How well do first-principles methods describe NaCrSe2 (R-3m)?

Lattice constant a. Calculations give 3.759 Å with r²SCAN, 3.717 Å with GGA-PBEsol and 3.777 Å with GGA-PBE. In the lab it is 3.71 Å (F5_1 type), 3.729 Å (rhombohedral) and 3.708 Å (α-NaFeO2 type, hexagonal axes).

Net moment. Calculations give 0.75 μB/atom with DFT-LDA, 0.75 μB/atom with PBEsol+U, 0.75 μB/atom with mBJ, 0.75 μB/atom with SCAN, 0.75 μB/atom with PBE+U, 0.75 μB/atom with PW91, 0.75 μB/atom with revPBE, 0.75 μB/atom with OFR2, 0.75 μB/atom with r²SCAN+rVV10, 0.75 μB/atom with GGA-PBE, 0.75 μB/atom with r²SCAN, 0.75 μB/atom with WC, 0.75 μB/atom with HSE and 0.75 μB/atom with GGA-PBEsol. Measurements give 0.75 μB (saturation moment per atom, single crystal, in a saturating field, 2 K, SQUID magnetometry).